Computed values

With vdW-DF-C09, we obtain for KLaTi2O6 (Amm2) (-2% biaxial strain in the (001) plane) an atomic volume of 11.5 Å3/atom.

Calculations on a sheet of MoTe2 with PBE yield a frequency of the lowest Γ-point optical mode (negative values denote imaginary frequencies) of 113.4 cm^-1.

With LDA, we obtain for Mo3VS7Se (P3m1) a density of states within about 0.4 eV of the Fermi energy of 0.224 states/eV per atom and a maximum atom-resolved spin moment of 0.001 μB.

Calculations on Ru2Ni2Cu (C2/m) (-1.6% biaxial strain in the (100) plane) with PBEsol yield a density of states within about 0.2 eV of the Fermi energy of 1.126 states/eV per atom, an energy relative to the unstrained structure of 8.139 meV/atom and a mean biaxial stress (tension positive) of -6.967 GPa.

With PBEsol, we obtain for hexagonal Co₂AgCu (P6̄m2) a cell parameter a of 2.579 Å, a lattice parameter c of 8.598 Å, a theoretical density of 9.697 g/cm^3 and an average distance from each atom to its closest neighbor of 2.521 Å.

Calculations on LiMgO2 (P4/mmm) (at 10 GPa) with WC yield a density of states within about 0.2 eV of the Fermi energy of 0.605 states/eV per atom and a mean carrier speed at the Fermi energy of 3.177 10⁵ m/s.

With r2SCAN+rVV10, we obtain for orthorhombic YSc₂In₂N₅ (Cmcm) (remark: doubtful: it includes the strain energy of another functional's geometry) an E_f of -1.28 eV atom⁻¹.

With PBE, we obtain for a freestanding sheet of Ge₂MoCrTe₆ (+2% uniaxial strain in its plane, at right angles to a shortest lattice vector) an average distance from each atom to its closest neighbor of 2.626 Å, a thickness t measured between outermost atomic centres of 3.457 Å, a distance from chromium to the closest atom in its first coordination shell of 2.781 Å, a maximum first-shell Cr–neighbour separation r_max of 2.797 Å and an in-plane transverse strain of -0.474 %.

With GW (G₀W₀@PBE), we obtain for trigonal ordered MgS₀.₅Se₀.₂₅Te₀.₂₅ (P3m1) (-4.5% biaxial strain in the (0001) plane, other dimensions held) a calculated minimum direct band gap of 2.474 eV.

Calculations on trigonal TaSnS₃Se (P3m1) with PBE yield a density of states within about 0.2 eV of the Fermi energy of 0.344 states/eV per atom.

Calculations on orthorhombic ordered Hf₀.₂Zr₀.₈N (Immm) with r2SCAN yield an atomic volume of 12.0 Å3/atom.

Calculations on LuVO3 (Pm-3m) (on the lattice of PrVO3) with HSE06 (remark: doubtful) yield a maximum atom-resolved spin moment of 1.397 μB. Experimentally, unstrained LuVO3 (distorted perovskite, Pnma) has an ordered moment of 1.18 μB (for V, 4.2 K, neutron diffraction).

With r2SCAN, we obtain for orthorhombic Rb₃PdCoO₄ (Cmcm) a maximum atom-resolved spin moment of 1.760 μB.

Calculations on Hg4ZnTe5 (I-4m2) (+1.5% biaxial strain in the (110) plane) with Stillinger-Weber (force field) yield an energy relative to the unstrained structure of 2.258 meV/atom and a mean biaxial stress (tension positive) of 0.739 GPa.

With PBE+D4, we obtain for monoclinic HgPCl (Cm) (on the lattice of HgPBr) a calculated energy gap of 0.00 eV.

Calculations on hexagonal ordered Ta₀.₅Nb₀.₅WSe₄ (P6̄m2) (-1.5% uniaxial strain along [11-20], other dimensions held) with GFN1-xTB (tight binding) yield a density of states within about 0.4 eV of the Fermi energy of 0.527 states/eV per atom, an energy relative to the unstrained structure of 1.677 meV/atom and a stress along the uniaxial loading direction (positive for tension) of -1.928 GPa.

With MACE-MPA-0 (machine-learned potential), we obtain for SrSc2HfO6 (P4/mmm) (at 3 GPa) an atomic volume of 12.7 Å3/atom.

Calculations on monoclinic TaNb₂VO₁₀ (Pm) (+1.2% uniaxial strain along [010]) with PBE yield a cell parameter a of 3.990 Å, a lattice constant b of 3.838 Å, a lattice parameter c of 12.68 Å, a theoretical density of 4.940 g/cm^3, an average distance from each atom to its closest neighbor of 1.835 Å and a distance from tantalum to the closest atom in its first coordination shell of 1.846 Å.

With PBEsol, we obtain for tetragonal Fe₂CoMn (P4/mmm) a theoretical density of 8.649 g/cm^3, an average distance from each atom to its closest neighbor of 2.412 Å, a cell parameter a of 2.769 Å, a lattice parameter c of 5.647 Å and a ⟨d⟩ from the Mn site to its 14 NNs of 2.572 Å.

Calculations on wurtzite cadmium sulphide with GW (G₀W₀@PBEsol) yield a calculated energy gap of 1.94 eV. Experiment gives it a band gap of 2.4 eV (greenockite).

Calculations on orthorhombic Ag₃Cu₂NiSn₂ (Pmm2) (-1.5% biaxial strain in the (010) plane) with PET-OMat-S (machine-learned potential) yield an energy relative to the unstrained structure of 2.685 meV/atom and a mean biaxial stress (tension positive) of -1.679 GPa.

Calculations on MoReS4 (P-6m2) (at 1.5 GPa) with r2SCAN+rVV10 yield a density of states within about 0.2 eV of the Fermi energy of 0.511 states/eV per atom.

Calculations on Sr3MgPtO6 (R-3c) (-2.4% uniaxial strain along [1-100], other dimensions held) with PET-OMat-S (machine-learned potential) yield an energy relative to the unstrained structure of 4.841 meV/atom and a stress along the uniaxial loading direction (positive for tension) of -4.781 GPa.

With PBEsol, we obtain for willemite-II silicon nitride (+2% biaxial strain in the (001) plane) (remark: without LO-TO splitting) an ω_max(Γ) of 900 cm^-1. In experiments on unstrained Si3N4 (P63/m), the highest zone-centre phonon is 1047 cm⁻¹ (Raman).

Calculations on LaScAlBiO6 (Pm) (on the lattice of LaScTiBiO6) with PBEsol yield an average distance from each atom to its closest neighbor of 2.029 Å and a ⟨d⟩ from the Al site to its 5 NNs of 1.919 Å.

With PBEsol, we obtain for rhombohedral Re₄As₆S₃ (R3m) (+2% uniaxial strain along [11-20]) a strain averaged over the two transverse directions of -0.471 %.

With PET-OMAD-S (machine-learned potential), we obtain for cubic LaAlO3 (Pm-3m) (-3% uniaxial strain along [111]) a frequency of the lowest Γ-point optical mode (negative values denote imaginary frequencies) of 46.21 cm^-1.

With PBE, we obtain for monoclinic Mn₂Fe₃Ni₅ (P2/m) (+1.5% biaxial strain in the (001) plane) a total magnetic moment per atom of 1.84 μB per atom.

With PBE, we obtain for rhombohedral ordered Ge₀.₂₅Si₀.₇₅ (R3m) (at 0.5 GPa) an atomic volume of 21.2 Å3/atom.

Calculations on Cd2ZnS2Se (Imm2) with PBE yield a me* of 0.10 m_0.

Calculations on trigonal ordered In₀.₅Ga₀.₅Sb (P3m1) (+1.5% shear strain between [11-20] and [1-100]) with LDA yield a frequency of the lowest Γ-point optical mode (negative values denote imaginary frequencies) of 31.27 cm^-1.

Calculations on TiMn2 (P63/mmc) with PBE (remark: doubtful: it includes the strain energy of another functional's geometry) yield an E_f of -0.29 eV atom⁻¹. As measured, TiMn2 (P63/mmc) has a formation enthalpy of -87 kJ/mol (give or take 0.023, at 298 K, by drop calorimetry).